Computed values

According to hybrid DFT (HSE06), cubic AlCr4CuS8 [F-43m, no. 216] ((111) in-plane biaxial strain of +2%) has a maximum site-projected spin moment of 3.105 μ_B. When unstrained AlCr4CuS8 (F-43m) is measured, the ordered moment is 2.2 μB (for Cr, 2 K, powder neutron diffraction).
According to DFT (r2SCAN), MnGeVO4 [I212121] has a maximum site-projected spin moment of 4.520 μ_B.
At the DFT (r2SCAN) level, monoclinic As2Ca2CrO9 [P21/m, no. 11] shows a maximum site-projected spin moment of 2.170 μ_B.
According to PBE+U, tetragonal F8Fe2Pb [I422, no. 97] has a maximum site-projected spin moment of 4.410 μ_B.
According to DFT (PBE), breathing pyrochlore Cr4CuGaS8 has a maximum site-projected spin moment of 2.668 μ_B. As measured, it has an ordered moment of 2.47 μB (for Cr, 2 K, powder neutron diffraction).
According to DFT (PBEsol), orthorhombic CoCrO4 [Pnma, no. 62] has a maximum site-projected spin moment of 0.590 μ_B.
At the HSEsol level, orthorhombic CoF4Na [Cmmm, no. 65] ((001) in-plane biaxial strain of -1.5%) shows a maximum site-projected spin moment of 3.287 μ_B.
According to PBE+U, orthorhombic NaO4TiV [Pnma, no. 62] has a maximum site-projected spin moment of 1.870 μ_B.
According to DFT (r2SCAN), tetragonal Ag2Mn3O10Y2 [I4/mmm, no. 139] has a maximum site-projected spin moment of 2.860 μ_B.
At the DFT (PBE) level, orthorhombic Ge3NiTi [Cmmm, no. 65] shows a maximum site-projected spin moment of 0.000 μ_B.
According to PBE+U, orthorhombic CrGaO5Pb2 [Ima2, no. 46] has a maximum site-projected spin moment of 2.940 μ_B.
At the hybrid DFT (HSE06) level, trigonal Cu2HgO4Si [P-3m1, no. 164] shows a maximum site-projected spin moment of 0.196 μ_B.